hauerite (MnS2) (space group Pa-3) was studied in BLYP, where its isotropic shear modulus equals 31.4 GPa, its Young's modulus of a randomly oriented polycrystal equals 77.6 GPa, its aggregate Poisson's ratio equals 0.234, its elastic tensor component C11 equals 86.2 GPa, its elastic tensor component C12 equals 29.7 GPa and its elastic tensor component C13 equals 29.7 GPa.

As measured, Li2WO3(TeO3) (P21/c) has a volume of 12.21 Å³/atom (293 K, diffraction). Within SCAN, Li2WO3(TeO3) (space group P2_1/c, No. 14) is found to have an average volume per atom of 12 A^3/atom.

Measurements on EuF2 (Fm-3m) find a zone-centre TO phonon of 194 cm⁻¹ (fluorite, 298 K). cubic EuF2 was studied in r2SCAN, where its zone-centre transverse optical phonon frequency equals 186 cm-1.

zero-dimensional perovskite Cs4PbBr6 (space group R-3c, No. 167) was studied in r²SCAN+rVV10 (remark: the highest of several in any direction), where its wavenumber of the LO mode at the zone centre equals 131 cm-1.

Experiment gives AlAs (F-43m) a smallest direct gap of 3.01 eV (300 K). zinc blende AlAs (at the r²SCAN equilibrium geometry) was studied in QSGW with the vertex, where its calculated E_g (direct) equals 3.19 eV.

As measured, Fe3Al (Fm-3m) has an ordered moment of 1.5 μB (for Fe). Within r²SCAN+rVV10, D03 Fe3Al is found to have a spin magnetic moment of Fe of 2.63 μB.

When Mg2Pb (Fm-3m) is measured, the volume is 26.62 Å³/atom (diffraction). antifluorite Mg2Pb was studied in vdW-DF3-opt2, where its average volume per atom equals 27 A^3/atom.

alpha-BeH2 (space group Ibam) was studied in rVV10, where its calculated E_g (direct) equals 5.69 eV.